Ca4CSI2 (No. 12) by GGA-PBE -> mean electron effective mass 0.54 m_e
4H-SiC (P63mc), -2.4% biaxial strain in the (0001) plane by revPBE -> energy relative to the unstrained cell 24.15 meV/atom, mean in-plane stress, positive in tension -15.05 GPa
NbP (No. 109) by GGA-PBEsol -> bulk modulus 203 GPa; vs measured: bulk modulus = 207 GPa (synchrotron XRD in a diamond anvil cell)
Ba2CoVO6 (Pmm2) by PET-OMat-S (machine-learned potential) -> volume 13 Å³/atom
SnO2 (No. 227) by GGA-PBEsol (remark: without LO-TO splitting) -> highest zone-center phonon frequency 946 cm-1; vs measured: SnO2 (rutile (cassiterite), P42/mnm): highest zone-centre phonon = 773 cm⁻¹ (Raman)
In2GaAsSb2 (Imm2) by PET-OMat-S (machine-learned potential) -> elastic Debye temperature 214.7 K
AlCu2Ag (No. 156), using the AgCu2Sn cell parameters by r²SCAN -> computed band gap 0.0 eV
AlScO3 (No. 8) by GGA-PBE -> hole mass (harmonic mean over directions) 3.759 m_e
Ag2CO3 (No. 12), using the Na2CO3 cell parameters by HSE06@PBE -> computed band gap 2.3 eV; vs measured: unstrained Ag2CO3 (monoclinic, P21/m): band gap = 2.5 eV
CuPt-ordered InGaSb2 (R3m), +1% biaxial strain in the (0001) plane by GGA-PBEsol -> energy relative to the unstrained cell 1.741 meV/atom, mean in-plane stress, positive in tension 0.887 GPa
Sr2ZrHfO6 (Amm2), at 4 GPa by GGA-PBE -> volume 14 Å³/atom
LaAs (No. 216), at a pressure of 1 GPa by DFT-LDA -> enthalpy relative to the rocksalt structure 651.0 meV/atom